formula; space group; system; functional; remark; result; measured
HfZrW2Cr2; Imm2; +1.6% uniaxial strain along [010], other dimensions held; SevenNet-0 (machine-learned potential); -; "strain energy Es 4.091 meV/atom; longitudinal stress in uniaxial tension (+) or compression (−) 4.744 GPa"; -
antiperovskite Cr₃PtN; -; spins ferromagnetic; PBE; -; atomic volume 11.3 Å3/atom; -
tetragonal CoNi₂Al₃; P4/mmm; +4.5% shear strain between [100] and [001]; PBEsol; -; "mean NN distance 2.433 Å; minimum first-shell distance around Ni 2.438 Å; maximum first-shell Ni–neighbour separation r_max 2.523 Å"; -
orthorhombic MoRu₃; Imm2; +1.5% uniaxial strain along [001]; LAK; -; "electronic density of states near the Fermi level (within about 0.2 eV) 0.812 states/eV per atom; average Fermi velocity 5.087 10⁵ m/s"; -
orthorhombic FePt₂Ni₉; Cmmm; +1.5% biaxial strain in the (001) plane; PBE; -; "lattice parameter a 5.207 Å; b-axis lattice constant 15.61 Å; lattice parameter c 3.539 Å; volumetric mass density 11.25 g/cm³; mean NN distance 2.523 Å; minimum first-shell distance around Fe 2.499 Å"; -
SnSiO4; P21; -; PBE; doubtful; reciprocal of the direction-averaged inverse hole effective mass 5.657 m0; -
C15 ScAl₂; -; at 10 GPa; r²SCAN; -; electronic density of states near the Fermi level (within about 0.2 eV) 0.542 states/eV per atom; -
monoclinic MgSnGe₂N₄; Cm; at 20 GPa; r²SCAN; -; "lattice parameter a 8.451 Å; b-axis lattice constant 5.381 Å; lattice parameter c 4.948 Å; volumetric mass density 6.098 g/cm³; mean NN distance 1.850 Å; minimum first-shell distance around Mg 2.003 Å"; -
PbBr₂; -; free-standing 2D crystal; PBE; doubtful; reciprocal of the direction-averaged inverse hole effective mass 2.432 m0; -
tetragonal FeF₂; P4₂/mnm; -; PBEsol; -; "electronic density of states near the Fermi level (within about 0.2 eV) 0.482 states/eV per atom; electron spin polarization in an energy window around EF -100 %; largest on-site spin moment 3.585 μB"; ordered moment = 3.93 μB (rutile, single crystal, for Fe, high-energy nonresonant magnetic x-ray diffraction)
HgZnSn2O6; R3; -; PBE; -; atomic volume 12.9 Å3/atom; -
cubic RbGaO₂; Fd3̄m; +2% biaxial strain in the (001) plane; HSE06@PBE; -; calculated energy gap 4.18 eV; -
monoclinic In₂Al₄NP₅; Cm; -0.75% uniaxial strain along [100]; r²SCAN; -; atomic volume 20.1 Å3/atom; -
rhombohedral Y₂ScAlN₄; R3̄m; -; WC; doubtful: the gap is so narrow that the bands may be inverted; reciprocal of the direction-averaged inverse hole effective mass 0.403 m0; -
Cd3HgS4; Pm; -; PBEsol; -; "volumetric mass density 5.561 g/cm³; mean NN distance 2.522 Å; lattice parameter a 6.728 Å; b-axis lattice constant 4.134 Å; lattice parameter c 7.151 Å; conventional unit-cell parameter β 90.00 degrees"; -
MoReS₄; -; free-standing 2D crystal; LDA; -; electronic density of states near the Fermi level (within about 0.2 eV) 0.483 states/eV per atom; -